Calculated properties

GeC in Imm2 was studied in DFT-PBEsol (remark: without LO-TO splitting), where its top zone-centre optical mode equals 962 cm^-1. Nb2Cr3Mo in R-3m (-1% (0001) biaxial strain) was studied in DFT-r2SCAN (remark: without LO-TO splitting), where its top zone-centre optical mode equals 398 cm^-1. Within PBEsol+D3(BJ), BaZrSb2O8 in P-3m1 (remark: without LO-TO splitting) is found to have a top zone-centre optical mode of 914 cm^-1. Within r2SCAN+D3(BJ)-ATM, Cs3KAg2P2 in Pm (remark: without LO-TO splitting) is found to have a top zone-centre optical mode of 290 cm^-1. Within DFT-HSE06, HfZr2Cu in P4/mmm (-0.8% (001) biaxial strain) (remark: without LO-TO splitting) is found to have a top zone-centre optical mode of 173 cm^-1. TiPt4Al in Cmmm (lattice fixed to that of TiCu4Al) was studied in DFT-HSE06 (remark: without LO-TO splitting), where its top zone-centre optical mode equals 374 cm^-1. RbNaZnO2 in C2/c was studied in r2SCAN+D3(BJ) (remark: without LO-TO splitting), where its top zone-centre optical mode equals 541 cm^-1. Na2TlPSe4 in I-42m (at 6 gigapascals) was studied in DFT (LDA) (remark: without LO-TO splitting), where its top zone-centre optical mode equals 429 cm^-1. Within DFT-r2SCAN, La2Rh4NiPdB2 in I4/mmm (uniaxial strain ε = -3% along [001]) (remark: without LO-TO splitting) is found to have a top zone-centre optical mode of 653 cm^-1. Within DFT-PBEsol, HgGaAlS3Se in P1 (-2% (010) biaxial strain) (remark: without LO-TO splitting) is found to have a top zone-centre optical mode of 445 cm^-1. Within DFT-HSE06, KCoO2 in P4/nmm (+1% (001) biaxial strain) (remark: not the ground state; without LO-TO splitting) is found to have a top zone-centre optical mode of 812 cm^-1. SrGa4O7 in C2/c (+1.5% uniaxial strain along [010], other dimensions held) was studied in DFT-r2SCAN (remark: without LO-TO splitting), where its top zone-centre optical mode equals 816 cm^-1. Within MACE-MPA-0 (machine-learned potential), GdFe2 in F-43m (remark: without LO-TO splitting) is found to have a top zone-centre optical mode of 219 cm^-1. Within DFT-PBEsol, SrAl2As2 in P6_3/mmc (remark: without LO-TO splitting) is found to have a top zone-centre optical mode of 413 cm^-1. LaCN2Br in P2_1/m was studied in DFT-PBEsol (remark: without LO-TO splitting), where its top zone-centre optical mode equals 2026 cm^-1. Within DFT-HSE06, LaAuZnAs2 in P3m1 (remark: without LO-TO splitting) is found to have a top zone-centre optical mode of 186 cm^-1. When Pb0.8Sn0.2Se (alloy, Fm-3m) is measured, the highest zone-centre phonon is 49 cm⁻¹ (film, 300 K, infrared reflectance). Within DFT-PBEsol, Pb4SnSe5 in C2/m (remark: without LO-TO splitting) is found to have a top zone-centre optical mode of 137 cm^-1. Within DFT-PBEsol, Pb7S2Se2Te3 in R-3m (remark: without LO-TO splitting) is found to have a top zone-centre optical mode of 211 cm^-1. InAl4N4As in R3m was studied in DFT-r2SCAN (remark: without LO-TO splitting), where its top zone-centre optical mode equals 771 cm^-1. Within SevenNet-0 (machine-learned potential), TiV2Cu in F-43m (remark: without LO-TO splitting) is found to have a top zone-centre optical mode of 224 cm^-1. PdPt2Sb2 in R-3m was studied in DFT-HSE06 (remark: without LO-TO splitting), where its top zone-centre optical mode equals 185 cm^-1. Within AM05, B2 PdAl in Pm-3m (remark: without LO-TO splitting) is found to have a top zone-centre optical mode of 244 cm^-1. Mn3Ga in Fm-3m was studied in DFT-PBEsol (remark: without LO-TO splitting), where its top zone-centre optical mode equals 270 cm^-1. Measurements on unstrained InSe (P-6m2) find a highest zone-centre phonon of 226 cm⁻¹ (Raman scattering). ε-InSe in P-6m2 (+2.4% uniaxial strain along [0001], other dimensions held) was studied in rVV10 (remark: doubtful: differences from other cells or methods may come from unequal k-meshes, smearings or other settings; without LO-TO splitting), where its top zone-centre optical mode equals 209 cm^-1.